Relaxed structures from a DFT study of Pd on La's site in LaAlO3 (R-3c)

They can include metastable forms and reference structures, such as a clean host or a free molecule. Learned potentials proposed many of the starting structures, and made any amorphous part.

A periodic cell (Al16La15O48Pd, atomic moments summing to 0.9 μB), relaxed in r2SCAN with forces of up to 0.15 eV/Å left:
80
Lattice="-5.3688 3.0997 8.7405 -5.3688 -3.0997 -8.7405 0 -6.1993 8.7405" pbc="T T T"
Pd -5.804 -2.857 -4.769
O -5.541 -4.492 -3.513
O -4.245 -2.296 -3.517
O -6.863 -2.234 -3.032
Al -5.36 -3.112 -2.105
O -3.91 -3.97 -1.351
La -5.361 -6.252 -1.072
La -2.649 -1.547 -1.071
O -6.58 -3.979 -1.008
O -5.184 -1.624 -1.01
La -8.107 -1.524 -1.01
Al -10.728 -0.015 0.041
Al -5.358 -0.002 0.007
O -5.434 -7.67 0.945
O -1.436 -0.801 0.944
O -4.161 -5.343 0.966
O -8.117 -3.082 1.01
O -2.863 -3.041 0.972
O -6.748 -0.782 1.012
La -5.382 -3.105 1.131
O -9.39 -0.769 1.089
O -6.829 -5.435 1.296
O -4.065 -0.649 1.292
Al -5.322 -6.245 2.176
Al -2.63 -1.58 2.177
Al -8.095 -1.535 2.181
O -3.824 -6.92 3.064
O -1.314 -2.566 3.072
O -6.642 -2.397 3.146
La -2.689 -4.666 3.262
La -8.076 -4.617 3.256
O -9.29 -2.446 3.304
O -7.873 -0.046 3.305
La -5.424 -0.017 3.254
O -6.504 -7.175 3.396
O -5.292 -4.722 3.361
O -3.948 -2.338 3.363
O -2.389 -0.094 3.397
Al -5.386 -3.101 4.376
O -8.188 -6.116 5.321
O -4.161 0.801 5.322
O -2.817 -6.172 5.409
O -6.8 -3.839 5.396
O -1.426 -3.817 5.403
La -8.073 -1.55 5.384
O -5.493 -1.509 5.397
La -5.356 -6.137 5.486
La -2.747 -1.613 5.488
O -4.116 -3.814 5.612
O -9.493 -3.719 5.622
O -6.89 0.796 5.622
Al -8.063 -4.639 6.545
Al -5.396 -0.015 6.545
Al -2.693 -4.654 6.569
O -6.641 -5.541 7.476
O -1.281 -5.495 7.514
O -3.921 -0.827 7.479
O -9.332 -5.467 7.664
O -3.956 -5.457 7.728
O -2.586 -3.16 7.727
La -5.401 -3.095 7.684
O -5.276 1.498 7.665
O -7.929 -3.182 7.752
O -6.607 -0.823 7.755
Al -8.058 -1.559 8.729
Al -2.687 -1.579 8.749
O -5.526 -4.597 9.746
O -4.146 -2.273 9.738
La -8.088 -4.699 9.843
La -2.615 -4.689 9.821
La -5.355 0.037 9.848
O -6.817 -2.25 10.013
Al -5.367 -3.113 10.92
O -3.875 -3.997 11.788
O -6.564 -3.933 12.14
O -5.223 -1.659 12.133
Al -8.076 -4.657 13.046
Al -5.38 0.007 13.049
Al -2.763 -4.616 13.124
La -5.401 -3.087 14.224

A periodic cell (Al16La15O48Pd, charge +1), relaxed in HSE06:
80
Lattice="-5.3688 3.0997 8.7405 -5.3688 -3.0997 -8.7405 0 -6.1993 8.7405" pbc="T T T"
Pd -4.879 -3.948 -5.464
Al -8.012 -1.565 -4.393
O -5.188 -4.486 -3.551
O -6.82 -2.324 -3.166
O -4.07 -2.054 -3.148
Al -5.355 -3.041 -2.223
O -6.602 -4.092 -1.196
O -3.939 -3.851 -1.188
La -8.026 -1.549 -1.159
La -2.687 -1.539 -1.097
La -5.381 -6.222 -1.034
O -5.512 -1.635 -0.959
O -5.315 -7.649 0.969
O -2.562 -3.065 1.043
O -7.929 -3.002 0.974
O -1.551 -0.599 0.958
O -6.781 -5.43 1.137
O -4.102 -5.283 1.089
La -5.323 -3.137 1.073
O -6.873 -0.506 1.097
O -4.186 -0.88 1.191
O -9.624 -0.85 1.356
Al -7.92 -1.566 2.11
Al -5.377 -6.242 2.203
Al -2.668 -1.491 2.156
O -1.072 -2.107 3.146
O -3.93 -6.844 3.229
O -6.577 -2.211 3.176
O -6.723 -6.96 3.272
La -7.973 -4.781 3.273
O -5.451 -4.656 3.315
La -2.74 -4.697 3.276
O -9.31 -2.469 3.27
O -3.825 -2.493 3.32
La -5.3 0.027 3.272
O -2.843 -0.022 3.322
O -8.372 -0.126 3.404
Al -2.744 -7.733 4.392
Al -0.054 -3.224 4.44
Al -5.347 -3.098 4.369
La -5.386 -6.233 5.427
O -8.011 -6.139 5.411
O -2.512 -6.11 5.355
O -6.842 -3.706 5.419
O -5.268 -1.51 5.388
La -2.699 -1.473 5.442
O -1.493 -3.593 5.456
O -6.8 0.686 5.505
O -4.106 0.909 5.465
O -4.156 -3.974 5.554
O -9.543 -3.932 5.576
La -7.969 -1.559 5.559
Al -5.352 -0.014 6.547
Al -8.053 -4.66 6.572
Al -2.686 -4.647 6.552
O -6.577 -5.362 7.533
O -1.199 -5.342 7.507
O -3.908 -5.636 7.643
La -5.33 -3.164 7.646
O -6.613 -0.953 7.644
O -3.929 -0.73 7.577
O -9.265 -5.632 7.743
O -8.145 -3.166 7.718
O -5.435 1.482 7.738
O -2.807 -3.187 7.761
Al -5.37 -6.198 8.738
Al -8.052 -1.573 8.744
Al -2.676 -1.556 8.721
Al -0.057 -6.181 8.772
O -5.215 -4.586 9.735
La -5.41 -0.082 9.734
La -2.653 -4.655 9.868
La -8.123 -4.606 9.854
O -6.796 -2.398 9.898
O -4.104 -2.126 9.878
Al -5.383 -3.119 10.922
O -6.671 -4.137 11.966
O -3.986 -3.806 11.98
O -5.545 -1.609 12.115
La -5.364 -3.164 14.221

A periodic cell (Al16La15O48Pd, net moment 1 μB), relaxed in HSE06:
80
Lattice="-5.3688 3.0997 8.7405 -5.3688 -3.0997 -8.7405 0 -6.1993 8.7405" pbc="T T T"
Pd -4.911 -3.894 -5.466
Al -8.011 -1.563 -4.394
Al -2.741 -1.544 -4.352
O -5.196 -4.48 -3.528
O -6.826 -2.316 -3.15
O -4.071 -2.041 -3.14
Al -5.353 -3.052 -2.226
O -6.597 -4.102 -1.19
O -3.93 -3.861 -1.196
La -5.378 -6.225 -1.051
La -8.029 -1.555 -1.141
La -2.679 -1.55 -1.099
O -5.505 -1.648 -0.945
Al -5.372 -0.004 0
Al -0.049 0.011 0.035
O -7.922 -2.997 0.943
O -1.563 -0.591 0.948
O -5.315 -7.641 0.956
O -2.565 -3.06 1.027
O -6.788 -5.427 1.149
O -4.109 -5.273 1.088
La -5.333 -3.13 1.081
O -6.884 -0.519 1.107
O -4.189 -0.874 1.202
O -9.622 -0.839 1.335
Al -7.967 -1.59 2.145
Al -5.379 -6.242 2.204
Al -2.66 -1.498 2.161
O -1.096 -2.124 3.131
O -3.917 -6.845 3.216
O -6.552 -2.219 3.161
O -6.705 -6.988 3.274
La -7.986 -4.758 3.272
O -5.447 -4.668 3.333
La -2.723 -4.692 3.277
O -9.224 -2.626 3.274
O -3.827 -2.508 3.316
La -5.315 0.01 3.272
O -2.85 -0.032 3.334
O -8.347 -0.115 3.417
Al -5.342 -3.098 4.368
O -2.514 -6.104 5.345
La -5.384 -6.235 5.42
O -8.012 -6.131 5.399
O -6.84 -3.696 5.427
O -1.475 -3.59 5.443
O -5.26 -1.503 5.374
La -2.671 -1.479 5.426
La -7.996 -1.561 5.525
O -6.801 0.691 5.52
O -4.111 0.92 5.465
O -4.151 -3.963 5.564
O -9.549 -3.934 5.608
Al -2.679 -4.649 6.55
Al -5.352 -0.02 6.549
Al -8.053 -4.663 6.576
O -6.573 -5.38 7.523
O -1.191 -5.353 7.495
O -3.902 -5.644 7.644
La -5.338 -3.158 7.643
O -6.602 -0.969 7.645
O -3.919 -0.746 7.557
O -9.259 -5.639 7.738
O -8.138 -3.182 7.738
O -5.432 1.469 7.747
O -2.795 -3.198 7.768
Al -8.046 -1.576 8.742
Al -2.672 -1.557 8.717
O -5.226 -4.584 9.725
La -5.389 -0.055 9.769
La -2.649 -4.655 9.875
La -8.126 -4.631 9.87
O -6.804 -2.394 9.916
O -4.114 -2.123 9.866
Al -5.385 -3.122 10.922
O -6.657 -4.14 11.973
O -3.977 -3.817 11.962
O -5.547 -1.635 12.13
Al -5.377 -0.094 13.145
La -5.364 -3.15 14.218

A periodic cell (Al16La15O48Pd, charge -1, net moment 2 μB), relaxed in HSE06 with forces of up to 0.12 eV/Å left:
80
Lattice="-5.3688 3.0997 8.7405 -5.3688 -3.0997 -8.7405 0 -6.1993 8.7405" pbc="T T T"
Pd -5.003 -3.747 -5.462
Al -8.011 -1.567 -4.394
Al -2.717 -1.552 -4.371
O -5.26 -4.565 -3.393
O -4.067 -2.097 -3.175
O -6.84 -2.336 -3.135
Al -5.365 -3.081 -2.216
O -3.924 -3.845 -1.184
La -5.372 -6.208 -1.082
O -6.608 -4.081 -1.123
La -8.043 -1.551 -1.11
La -2.679 -1.552 -1.098
O -5.489 -1.64 -0.969
Al -0.018 0.007 0.025
O -5.291 -7.638 0.939
O -2.581 -3.051 1.007
O -7.938 -3.012 0.978
O -1.515 -0.621 0.985
O -4.129 -5.251 1.093
La -5.356 -3.113 1.086
O -6.834 -0.546 1.086
O -6.813 -5.452 1.174
O -4.165 -0.857 1.194
O -9.518 -0.828 1.199
Al -5.376 -6.244 2.203
Al -8.005 -1.549 2.152
Al -2.666 -1.523 2.179
O -3.894 -6.846 3.2
O -6.587 -2.25 3.165
O -1.217 -2.245 3.173
O -6.671 -7.049 3.272
La -8.014 -4.713 3.272
La -2.698 -4.667 3.28
O -9.288 -2.516 3.274
O -3.894 -2.52 3.29
La -5.348 0.005 3.268
O -5.471 -4.696 3.36
O -8.183 -0.073 3.377
O -2.862 -0.054 3.351
Al -5.363 -3.099 4.371
Al -0.026 -3.144 4.398
La -5.374 -6.26 5.415
O -7.977 -6.122 5.374
O -2.542 -6.117 5.353
O -6.844 -3.668 5.443
O -5.259 -1.486 5.362
La -2.653 -1.493 5.421
O -1.476 -3.648 5.466
La -8.05 -1.531 5.483
O -6.799 0.711 5.539
O -4.118 0.949 5.461
O -4.158 -3.954 5.568
O -9.527 -3.929 5.572
Al -5.355 -0.012 6.548
Al -8.051 -4.65 6.56
Al -2.688 -4.654 6.558
O -6.575 -5.372 7.52
O -1.207 -5.365 7.519
O -3.916 -0.735 7.547
O -3.904 -5.644 7.643
La -5.346 -3.136 7.643
O -6.603 -0.97 7.643
O -9.273 -5.621 7.669
O -8.149 -3.181 7.748
O -5.448 1.472 7.735
O -2.8 -3.195 7.772
Al -5.363 -6.199 8.733
Al -8.051 -1.568 8.743
Al -2.685 -1.553 8.731
O -5.232 -4.573 9.719
La -5.389 0.005 9.81
La -8.123 -4.654 9.874
La -2.635 -4.678 9.88
O -6.818 -2.387 9.925
O -4.135 -2.105 9.852
Al -5.375 -3.105 10.919
O -3.942 -3.811 11.935
O -6.615 -4.089 11.995
O -5.501 -1.623 12.128
La -5.368 -3.123 14.209

A periodic cell (Al16La15O48Pd, charge -2, net moment 1 μB), relaxed in HSE06 with forces of up to 0.10 eV/Å left:
80
Lattice="-5.3688 3.0997 8.7405 -5.3688 -3.0997 -8.7405 0 -6.1993 8.7405" pbc="T T T"
Al -5.368 -3.105 -8.721
Pd -5.175 -2.77 -5.465
Al -5.378 -6.163 -4.387
Al -8.027 -1.579 -4.381
O -5.209 -4.649 -3.274
O -6.817 -2.374 -3.172
O -4.027 -2.105 -3.123
Al -5.37 -3.103 -2.21
La -5.374 -6.197 -1.116
O -6.665 -4.078 -1.142
O -3.973 -3.795 -1.093
La -8.058 -1.559 -1.093
La -2.677 -1.555 -1.076
O -5.556 -1.619 -0.988
O -5.175 -7.642 0.933
O -7.843 -3.052 1.03
O -2.502 -3.057 1.002
O -9.384 -0.894 0.981
O -6.794 -5.534 1.109
La -5.367 -3.089 1.088
O -4.072 -0.859 1.095
O -1.42 -0.638 1.081
O -4.099 -5.209 1.168
O -6.743 -0.573 1.188
Al -5.373 -6.212 2.181
Al -8.089 -1.543 2.19
Al -2.646 -1.541 2.196
O -6.665 -7.186 3.201
O -9.337 -2.576 3.188
O -4.01 -2.531 3.178
O -3.924 -6.8 3.274
La -8.069 -4.664 3.269
La -2.669 -4.625 3.277
O -1.359 -2.358 3.274
O -6.675 -2.225 3.299
O -8.259 -0.068 3.349
La -5.37 -0.022 3.279
O -5.597 -4.713 3.357
O -2.927 -0.078 3.362
Al -5.374 -3.105 4.377
Al -8.059 1.539 4.369
La -5.372 -6.252 5.429
O -2.457 -6.157 5.382
O -7.86 -6.129 5.362
O -4.083 -3.999 5.446
La -8.124 -1.53 5.422
O -5.13 -1.506 5.389
La -2.609 -1.523 5.419
O -6.761 0.646 5.439
O -9.443 -3.957 5.455
O -1.394 -3.696 5.548
O -4.086 0.978 5.52
O -6.762 -3.656 5.558
Al -5.364 -0.016 6.546
Al -2.69 -4.66 6.552
Al -8.051 -4.645 6.552
O -9.359 -5.623 7.537
O -3.986 -5.639 7.548
O -6.663 -5.346 7.644
O -1.297 -5.34 7.643
La -5.366 -3.099 7.645
O -6.662 -0.992 7.561
O -3.967 -0.674 7.645
O -8.256 -3.174 7.743
O -2.894 -3.167 7.73
O -5.566 1.487 7.69
Al -5.363 -6.197 8.738
Al -8.056 -1.562 8.737
Al -2.698 -1.555 8.744
O -5.152 -4.585 9.731
O -6.788 -2.436 9.845
La -8.094 -4.683 9.859
La -2.63 -4.701 9.868
O -4.106 -2.098 9.901
La -5.377 0.078 9.87
Al -5.368 -3.109 10.913
O -6.65 -4.106 11.931
O -3.957 -3.797 11.991
O -5.553 -1.64 12.112
La -5.359 -3.093 14.202

A periodic cell (Al16La15O48Pd, charge -3), relaxed in HSE06 with forces of up to 0.11 eV/Å left:
80
Lattice="-5.3688 3.0997 8.7405 -5.3688 -3.0997 -8.7405 0 -6.1993 8.7405" pbc="T T T"
Al -5.364 -3.106 -8.712
Pd -5.367 -3.145 -5.48
Al -5.372 -6.178 -4.381
Al -8.016 -1.569 -4.386
O -5.21 -4.73 -3.176
O -6.832 -2.412 -3.183
O -4.02 -2.163 -3.164
Al -5.363 -3.106 -2.221
La -5.378 -6.201 -1.097
O -6.64 -4.028 -1.099
O -3.951 -3.739 -1.07
La -8.046 -1.55 -1.095
O -5.539 -1.563 -1.076
La -2.67 -1.566 -1.094
O -5.21 -7.673 0.977
O -9.388 -0.934 0.98
O -1.469 -0.69 0.993
O -6.797 -5.562 1.072
O -4.109 -5.262 1.115
O -7.857 -3.094 1.089
La -5.368 -3.11 1.09
O -2.498 -3.121 1.072
O -4.103 -0.945 1.088
O -6.76 -0.623 1.097
Al -5.37 -6.237 2.196
Al -8.072 -1.536 2.194
Al -2.651 -1.549 2.192
O -3.961 -2.496 3.249
O -6.712 -6.995 3.259
O -3.907 -6.773 3.282
La -8.032 -4.684 3.276
O -5.547 -4.652 3.281
La -2.667 -4.63 3.276
O -9.28 -2.549 3.262
O -1.346 -2.334 3.284
O -6.62 -2.196 3.278
O -8.063 -0.014 3.283
La -5.394 -0.004 3.273
O -2.927 -0.016 3.282
Al -5.364 -3.108 4.377
Al -8.072 1.522 4.356
La -5.366 -6.303 5.396
O -2.48 -6.204 5.445
O -9.479 -4.04 5.443
O -5.133 -1.551 5.449
La -8.133 -1.512 5.397
La -2.596 -1.513 5.394
O -7.869 -6.18 5.463
O -4.124 -4.067 5.452
O -6.805 -3.68 5.48
O -1.427 -3.74 5.488
O -6.764 0.618 5.461
O -4.097 0.934 5.47
Al -2.694 -4.664 6.555
Al -8.048 -4.641 6.557
Al -5.353 -0.019 6.555
O -9.322 -5.582 7.615
O -3.936 -5.613 7.625
O -1.264 -5.293 7.64
La -5.364 -3.104 7.646
O -6.625 -0.961 7.622
O -5.534 1.533 7.641
O -6.619 -5.264 7.656
O -8.261 -3.115 7.655
O -2.883 -3.118 7.658
O -3.938 -0.623 7.654
Al -5.351 -6.198 8.734
Al -8.048 -1.573 8.735
Al -2.696 -1.552 8.737
O -5.13 -4.648 9.821
O -6.807 -2.52 9.821
O -4.123 -2.135 9.849
La -8.129 -4.712 9.891
La -2.599 -4.707 9.897
La -5.362 0.091 9.895
Al -5.364 -3.108 10.913
O -6.621 -4.031 12.002
O -3.958 -3.732 12.032
O -5.547 -1.578 12.03
La -5.364 -3.112 14.201

A periodic cell (Al16La15O48Pd, charge -1), relaxed in HSE06 with forces of up to 0.11 eV/Å left:
80
Lattice="-5.3688 3.0997 8.7405 -5.3688 -3.0997 -8.7405 0 -6.1993 8.7405" pbc="T T T"
Pd -4.996 -3.744 -5.466
Al -8.012 -1.565 -4.394
Al -2.737 -1.548 -4.357
O -5.202 -4.473 -3.51
O -6.839 -2.317 -3.136
O -4.069 -2.029 -3.13
Al -5.357 -3.058 -2.228
O -6.603 -4.099 -1.179
O -3.927 -3.851 -1.197
La -5.373 -6.208 -1.068
La -2.677 -1.556 -1.099
La -8.039 -1.549 -1.127
O -5.514 -1.649 -0.943
Al -5.376 -0.004 0.001
Al -0.043 0.01 0.037
O -5.309 -7.628 0.939
O -7.922 -2.991 0.93
O -1.573 -0.585 0.941
O -2.563 -3.052 1.017
O -6.794 -5.435 1.149
O -4.116 -5.257 1.09
La -5.35 -3.125 1.086
O -6.892 -0.527 1.113
O -4.195 -0.877 1.204
O -9.623 -0.832 1.313
Al -5.378 -6.242 2.204
Al -8.033 -1.599 2.188
Al -2.659 -1.503 2.166
O -1.122 -2.134 3.129
O -3.905 -6.828 3.215
O -6.543 -2.21 3.161
O -6.693 -7.013 3.271
La -7.994 -4.749 3.272
O -5.455 -4.675 3.343
La -2.706 -4.673 3.273
O -9.157 -2.746 3.274
O -3.842 -2.514 3.308
La -5.336 0.012 3.274
O -2.872 -0.037 3.339
O -8.324 -0.1 3.42
Al -10.707 -3.141 4.362
Al -5.345 -3.094 4.37
O -2.509 -6.099 5.341
La -5.384 -6.242 5.418
O -8 -6.127 5.397
O -6.835 -3.683 5.442
O -1.463 -3.586 5.44
O -5.25 -1.497 5.371
La -2.65 -1.483 5.412
La -8.04 -1.561 5.48
O -6.805 0.694 5.526
O -4.118 0.938 5.469
O -4.152 -3.964 5.565
O -9.553 -3.932 5.62
Al -2.678 -4.645 6.548
Al -8.054 -4.657 6.576
Al -5.357 -0.019 6.551
O -6.573 -5.374 7.526
O -1.188 -5.347 7.494
O -3.917 -0.743 7.55
O -3.899 -5.652 7.643
La -5.344 -3.139 7.645
O -6.602 -0.974 7.641
O -9.262 -5.637 7.723
O -8.143 -3.184 7.748
O -2.798 -3.199 7.767
O -5.442 1.469 7.751
Al -8.045 -1.57 8.74
Al -2.678 -1.554 8.715
O -5.227 -4.583 9.722
La -5.372 -0.024 9.817
La -8.136 -4.654 9.883
La -2.65 -4.661 9.879
O -6.812 -2.4 9.915
O -4.124 -2.12 9.856
Al -5.387 -3.118 10.92
O -6.648 -4.131 11.975
O -3.97 -3.814 11.954
O -5.558 -1.641 12.132
La -5.362 -3.132 14.208

A periodic cell (Al16La15O48Pd, charge +1), relaxed in DD-RSH-CAM:
80
Lattice="-5.3688 3.0997 8.7405 -5.3688 -3.0997 -8.7405 0 -6.1993 8.7405" pbc="T T T"
Pd -4.867 -3.972 -5.465
Al -8.012 -1.565 -4.394
O -5.179 -4.485 -3.564
O -6.818 -2.316 -3.167
O -4.069 -2.052 -3.147
Al -5.353 -3.037 -2.226
O -6.601 -4.084 -1.199
O -3.941 -3.854 -1.188
La -8.026 -1.55 -1.16
La -2.688 -1.539 -1.096
La -5.383 -6.222 -1.033
O -5.505 -1.631 -0.962
O -5.322 -7.647 0.97
O -2.566 -3.065 1.043
O -7.93 -3.001 0.974
O -1.554 -0.599 0.955
O -6.778 -5.423 1.134
O -4.099 -5.287 1.086
La -5.318 -3.137 1.07
O -6.874 -0.513 1.099
O -4.182 -0.871 1.189
O -9.628 -0.854 1.37
Al -7.914 -1.571 2.109
Al -5.378 -6.243 2.203
Al -2.666 -1.486 2.153
O -1.057 -2.106 3.14
O -3.933 -6.846 3.229
O -6.577 -2.216 3.172
O -6.731 -6.944 3.273
La -7.972 -4.784 3.274
O -5.442 -4.653 3.315
La -2.742 -4.698 3.276
O -9.308 -2.473 3.271
O -3.824 -2.485 3.319
La -5.3 0.028 3.272
O -2.84 -0.019 3.321
O -8.382 -0.138 3.408
Al -2.749 -7.733 4.395
Al -0.053 -3.231 4.441
Al -5.346 -3.098 4.369
La -5.387 -6.23 5.427
O -8.02 -6.14 5.415
O -2.522 -6.11 5.359
O -6.837 -3.713 5.42
O -5.273 -1.51 5.387
La -2.697 -1.472 5.442
O -1.486 -3.597 5.452
O -6.799 0.691 5.508
O -4.106 0.903 5.466
O -4.149 -3.964 5.552
O -9.543 -3.929 5.578
La -7.965 -1.559 5.563
Al -5.352 -0.015 6.547
Al -8.054 -4.661 6.572
Al -2.686 -4.645 6.552
O -6.584 -5.368 7.536
O -1.206 -5.347 7.509
O -3.914 -5.624 7.644
La -5.33 -3.168 7.645
O -6.613 -0.951 7.645
O -3.932 -0.735 7.577
O -9.271 -5.627 7.748
O -8.14 -3.166 7.717
O -5.432 1.483 7.737
O -2.799 -3.184 7.757
Al -5.372 -6.197 8.738
Al -8.051 -1.574 8.744
Al -2.675 -1.556 8.719
Al -0.062 -6.181 8.775
O -5.226 -4.587 9.738
La -5.41 -0.082 9.731
La -2.654 -4.653 9.868
La -8.122 -4.604 9.856
O -6.793 -2.392 9.9
O -4.103 -2.134 9.874
Al -5.385 -3.12 10.922
O -6.677 -4.133 11.97
O -3.991 -3.812 11.979
O -5.539 -1.61 12.117
La -5.365 -3.168 14.222

A periodic cell (Al16La15O48Pd, net moment 1 μB), relaxed in DD-RSH-CAM:
80
Lattice="-5.3688 3.0997 8.7405 -5.3688 -3.0997 -8.7405 0 -6.1993 8.7405" pbc="T T T"
Pd -4.903 -3.907 -5.465
Al -8.011 -1.563 -4.395
Al -2.746 -1.546 -4.351
O -5.19 -4.475 -3.541
O -6.826 -2.308 -3.148
O -4.068 -2.041 -3.137
Al -5.351 -3.05 -2.231
O -6.597 -4.093 -1.192
O -3.928 -3.861 -1.197
La -5.377 -6.222 -1.05
La -8.03 -1.554 -1.143
La -2.682 -1.545 -1.099
O -5.499 -1.646 -0.948
Al -5.372 -0.005 0
Al -0.052 0.011 0.04
O -7.926 -2.998 0.943
O -1.564 -0.594 0.944
O -5.324 -7.637 0.954
O -2.569 -3.058 1.025
O -6.786 -5.422 1.147
O -4.105 -5.277 1.085
La -5.33 -3.132 1.078
O -6.885 -0.529 1.109
O -4.186 -0.868 1.201
O -9.63 -0.843 1.347
Al -7.963 -1.597 2.145
Al -5.38 -6.242 2.205
Al -2.656 -1.494 2.159
O -1.083 -2.119 3.126
O -3.919 -6.843 3.217
O -6.552 -2.223 3.16
O -6.715 -6.969 3.274
La -7.987 -4.756 3.272
O -5.44 -4.665 3.333
La -2.723 -4.692 3.276
O -9.226 -2.621 3.275
O -3.826 -2.499 3.314
La -5.313 0.014 3.273
O -2.849 -0.029 3.332
O -8.355 -0.123 3.421
Al -5.34 -3.098 4.368
O -2.522 -6.104 5.348
La -5.385 -6.235 5.421
O -8.019 -6.131 5.402
O -6.833 -3.703 5.43
O -1.467 -3.596 5.439
O -5.267 -1.503 5.374
La -2.669 -1.478 5.426
La -7.996 -1.564 5.528
O -6.802 0.693 5.524
O -4.111 0.915 5.465
O -4.144 -3.956 5.562
O -9.547 -3.932 5.609
Al -2.679 -4.648 6.55
Al -5.352 -0.021 6.549
Al -8.054 -4.665 6.578
O -6.579 -5.386 7.527
O -1.195 -5.357 7.496
O -3.907 -5.634 7.645
La -5.332 -3.163 7.645
O -6.603 -0.968 7.646
O -3.921 -0.75 7.558
O -9.265 -5.634 7.743
O -8.13 -3.182 7.736
O -5.43 1.468 7.747
O -2.784 -3.196 7.763
Al -8.045 -1.577 8.743
Al -2.671 -1.558 8.714
O -5.238 -4.587 9.728
La -5.39 -0.061 9.767
La -2.651 -4.656 9.874
La -8.13 -4.632 9.872
O -6.802 -2.391 9.917
O -4.112 -2.133 9.862
Al -5.386 -3.124 10.922
O -6.663 -4.136 11.976
O -3.981 -3.82 11.96
O -5.54 -1.637 12.131
Al -5.373 -0.101 13.145
La -5.365 -3.156 14.219

A periodic cell (Al16La15O48Pd, charge -1, net moment 2 μB), relaxed in DD-RSH-CAM:
80
Lattice="-5.3688 3.0997 8.7405 -5.3688 -3.0997 -8.7405 0 -6.1993 8.7405" pbc="T T T"
Pd -4.995 -3.759 -5.462
Al -8.014 -1.563 -4.394
Al -2.719 -1.554 -4.369
O -5.264 -4.562 -3.397
O -4.067 -2.096 -3.174
O -6.836 -2.327 -3.137
Al -5.362 -3.08 -2.218
O -3.923 -3.851 -1.186
La -5.372 -6.205 -1.08
O -6.61 -4.073 -1.125
La -2.678 -1.553 -1.098
La -8.044 -1.548 -1.113
O -5.48 -1.64 -0.968
Al -0.02 0.005 0.028
O -5.304 -7.637 0.943
O -7.945 -3.011 0.975
O -2.588 -3.05 1.003
O -1.517 -0.622 0.982
O -4.125 -5.258 1.091
La -5.351 -3.119 1.085
O -6.833 -0.556 1.088
O -6.812 -5.444 1.173
O -9.52 -0.825 1.203
O -4.162 -0.85 1.195
Al -5.379 -6.24 2.203
Al -8.002 -1.554 2.152
Al -2.664 -1.522 2.177
O -3.9 -6.85 3.201
O -6.587 -2.257 3.161
O -1.214 -2.249 3.168
O -6.683 -7.027 3.274
La -8.012 -4.715 3.273
La -2.7 -4.664 3.277
O -9.285 -2.519 3.275
O -3.895 -2.51 3.291
La -5.347 0.008 3.27
O -2.852 -0.05 3.349
O -5.461 -4.694 3.361
O -8.178 -0.076 3.381
Al -5.36 -3.099 4.371
Al -0.023 -3.148 4.399
La -5.379 -6.256 5.418
O -7.987 -6.12 5.376
O -2.551 -6.116 5.353
O -6.838 -3.674 5.445
O -5.267 -1.485 5.359
La -2.653 -1.493 5.42
O -1.469 -3.655 5.462
La -8.045 -1.533 5.487
O -6.798 0.716 5.544
O -4.116 0.942 5.46
O -9.527 -3.924 5.576
O -4.151 -3.946 5.567
Al -5.354 -0.013 6.547
Al -8.051 -4.652 6.563
Al -2.687 -4.654 6.557
O -6.58 -5.379 7.523
O -1.211 -5.371 7.517
O -3.914 -0.738 7.544
O -3.908 -5.634 7.644
La -5.344 -3.137 7.643
O -6.603 -0.967 7.644
O -9.278 -5.613 7.674
O -8.144 -3.182 7.75
O -5.441 1.468 7.736
O -2.788 -3.193 7.769
Al -5.364 -6.2 8.733
Al -8.051 -1.569 8.743
Al -2.684 -1.554 8.729
O -5.245 -4.575 9.721
O -4.134 -2.114 9.848
La -5.393 -0.003 9.807
La -8.125 -4.656 9.875
La -2.639 -4.673 9.878
O -6.818 -2.382 9.93
Al -5.376 -3.107 10.919
O -3.947 -3.816 11.933
O -6.621 -4.083 11.998
O -5.494 -1.625 12.13
La -5.367 -3.129 14.21

A periodic cell (Al16La15O48Pd, charge -2, net moment 1 μB), relaxed in DD-RSH-CAM:
80
Lattice="-5.3688 3.0997 8.7405 -5.3688 -3.0997 -8.7405 0 -6.1993 8.7405" pbc="T T T"
Al -5.367 -3.105 -8.722
Pd -5.187 -2.792 -5.465
Al -5.377 -6.164 -4.386
Al -8.025 -1.576 -4.381
O -5.218 -4.653 -3.27
O -6.813 -2.376 -3.178
O -4.031 -2.117 -3.138
Al -5.371 -3.103 -2.21
La -5.376 -6.199 -1.114
O -6.667 -4.07 -1.14
O -3.977 -3.797 -1.093
La -8.057 -1.561 -1.096
La -2.677 -1.556 -1.081
O -5.548 -1.616 -0.992
O -5.184 -7.651 0.947
O -7.852 -3.052 1.032
O -2.509 -3.061 1.005
O -9.386 -0.891 0.987
O -6.786 -5.526 1.106
La -5.367 -3.089 1.089
O -4.07 -0.859 1.094
O -1.419 -0.647 1.078
O -4.099 -5.218 1.162
O -6.741 -0.582 1.179
Al -5.372 -6.213 2.184
Al -8.087 -1.541 2.19
Al -2.647 -1.542 2.196
O -6.671 -7.166 3.206
O -9.338 -2.566 3.194
O -4.01 -2.525 3.182
O -3.932 -6.814 3.275
La -8.065 -4.664 3.271
La -2.673 -4.632 3.274
O -1.361 -2.361 3.275
O -6.674 -2.231 3.294
O -8.24 -0.064 3.343
La -5.372 -0.019 3.277
O -5.586 -4.708 3.354
O -2.918 -0.073 3.356
Al -5.374 -3.103 4.376
Al -8.06 1.538 4.366
La -5.372 -6.249 5.43
O -2.466 -6.159 5.386
O -7.869 -6.13 5.369
O -4.08 -3.992 5.447
La -8.121 -1.527 5.419
O -5.141 -1.505 5.388
La -2.613 -1.516 5.418
O -6.757 0.657 5.442
O -9.443 -3.956 5.455
O -1.394 -3.705 5.543
O -4.083 0.971 5.517
O -6.762 -3.661 5.552
Al -5.363 -0.015 6.546
Al -2.689 -4.661 6.553
Al -8.052 -4.644 6.552
O -9.359 -5.615 7.543
O -3.983 -5.635 7.553
O -6.665 -5.348 7.645
O -1.297 -5.343 7.643
La -5.365 -3.101 7.644
O -6.666 -0.982 7.562
O -3.97 -0.68 7.646
O -8.253 -3.17 7.738
O -2.883 -3.166 7.728
O -5.556 1.488 7.689
Al -5.361 -6.197 8.738
Al -8.057 -1.561 8.737
Al -2.697 -1.555 8.743
O -5.157 -4.588 9.737
O -6.782 -2.432 9.842
La -8.092 -4.68 9.861
La -2.631 -4.697 9.872
O -4.099 -2.105 9.902
La -5.373 0.077 9.874
Al -5.366 -3.108 10.913
O -6.65 -4.094 11.936
O -3.962 -3.797 11.998
O -5.548 -1.638 12.108
La -5.359 -3.093 14.203
